DFT results

formula  space group  functional  remark  result  measured
BaPaBr6  #12  hybrid DFT (HSE06)  -  calculated least direct gap 3.23 eV  -
CoMnO4  #10  r2SCAN+U+rVV10  -  calculated least direct gap 1.50 eV  -
Rb2AlPu3O12  #12  r2SCAN+U  -  calculated least direct gap 1.35 eV; calculated band gap with spin-orbit coupling 1.05 eV  -
Li2BaPtCl8  P-1  hybrid DFT (HSE06)  -  calculated least direct gap 2.69 eV; calculated band gap with spin-orbit coupling 2.74 eV; calculated least direct gap with spin-orbit coupling 2.74 eV  -
Mn3Fe2Sb(PO4)6  P1  hybrid DFT (HSE06)  -  calculated least direct gap 1.67 eV; calculated band gap with spin-orbit coupling 1.67 eV  -
C2HO2Br3  #15  hybrid DFT (HSE06)  -  calculated least direct gap 4.83 eV; calculated band gap with spin-orbit coupling 4.72 eV  -
C11H9ClN4OS2  P-1  hybrid DFT (HSE06)  -  calculated least direct gap 3.68 eV; calculated band gap with spin-orbit coupling 3.66 eV  -
Mg2SnO4  P4122  GW (G₀W₀@r2SCAN)  -  calculated least direct gap 5.89 eV; quasiparticle weight at valence top 0.79; quasiparticle weight at conduction bottom 0.85; calculated band gap with spin-orbit coupling 5.79 eV; calculated least direct gap with spin-orbit coupling 5.89 eV  -
BiPtCr2O8  #65  hybrid DFT (HSE06)  -  calculated least direct gap 0.41 eV  -
SrBi(BF4)F6  #14  hybrid DFT (HSE06)  -  calculated least direct gap 4.95 eV; calculated band gap with spin-orbit coupling 4.99 eV; calculated least direct gap with spin-orbit coupling 4.99 eV  -
Cd3O2(SO4)  #2  hybrid DFT (HSE06)  -  calculated least direct gap 3.29 eV; calculated band gap with spin-orbit coupling 3.15 eV  -
Rb2MoF7  Pmn21  hybrid DFT (HSE06)  -  calculated least direct gap 2.25 eV  -
K2ZnCl4 (KZC)  #33  hybrid DFT (HSE06)  -  calculated least direct gap 5.96 eV; calculated band gap with spin-orbit coupling 5.96 eV  -
CaFeOSe  #62  hybrid DFT (HSE06)  -  calculated least direct gap 3.10 eV  CaFeOSe (polar orthorhombic layered polymorph (Cmc21)): band gap = 2.11 eV (powder, diffuse reflectance UV-visible spectroscopy)
NaPO3NH3 (monosodium phosphoramidate)  #173  GW (G₀W₀@r2SCAN)  -  calculated least direct gap 8.79 eV; quasiparticle weight at valence top 0.81; quasiparticle weight at conduction bottom 0.88  -
MoH2Br6  #2  r2SCAN+U+rVV10  -  calculated least direct gap 0.18 eV  -
Fr2TlBr3  #12  r2SCAN+rVV10  -  calculated least direct gap 3.89 eV; calculated band gap with spin-orbit coupling 3.64 eV; calculated least direct gap with spin-orbit coupling 3.66 eV  -
ZnSb2  #14  hybrid DFT (HSE06)  -  calculated least direct gap 0.90 eV; calculated band gap with spin-orbit coupling 0.80 eV; calculated least direct gap with spin-orbit coupling 0.80 eV  -
β-CsBiS2  #14  r2SCAN+rVV10  -  calculated least direct gap 2.12 eV; calculated band gap with spin-orbit coupling 1.68 eV  band gap = 1.43 eV (β, CsSbS2 type)
Ca2MgSn3Te6  #12  r2SCAN+rVV10  -  calculated least direct gap 1.15 eV; calculated band gap with spin-orbit coupling 0.57 eV  -
anti-Ruddlesden–Popper Ba4As2O  #139  hybrid DFT (HSE06)  -  calculated least direct gap 1.24 eV; calculated band gap with spin-orbit coupling 1.16 eV  -
ordered Rb0.5K0.5SnBi  #156  hybrid DFT (HSE06)  -  calculated least direct gap 0.26 eV; calculated band gap with spin-orbit coupling 0.13 eV; calculated least direct gap with spin-orbit coupling 0.21 eV  -
C13H8Cu2N3O4  Cc  hybrid DFT (HSE06)  -  calculated least direct gap 3.20 eV  -
Ag3IrF7  #8  DFT (r2SCAN)  -  calculated least direct gap 0.28 eV  -
FrSbCl6  #15  r2SCAN+rVV10  -  calculated least direct gap 2.49 eV; calculated band gap with spin-orbit coupling 2.48 eV; calculated least direct gap with spin-orbit coupling 2.48 eV  -
CuNiP2O7  #5  hybrid DFT (HSE06)  -  calculated least direct gap 3.51 eV  -
CsBi2Br7  #2  hybrid DFT (HSE06)  -  calculated least direct gap 3.74 eV; calculated band gap with spin-orbit coupling 2.82 eV; calculated least direct gap with spin-orbit coupling 2.85 eV  -
BiMnPa2O8  #82  hybrid DFT (HSE06)  -  calculated least direct gap 1.92 eV; calculated band gap with spin-orbit coupling 1.87 eV  -
NdClF2  #63  hybrid DFT (HSE06)  4f levels left out  calculated least direct gap 6.72 eV  -
Ba2LuUO6  #225  hybrid DFT (HSE06)  -  calculated least direct gap 4.10 eV  -
ScOBr (scandium oxybromide)  #59  hybrid DFT (HSE06)  -  calculated least direct gap 4.90 eV; calculated band gap with spin-orbit coupling 4.79 eV  -
C15H13Cl2NOS  #2  hybrid DFT (HSE06)  -  calculated least direct gap 2.42 eV; calculated band gap with spin-orbit coupling 2.35 eV  -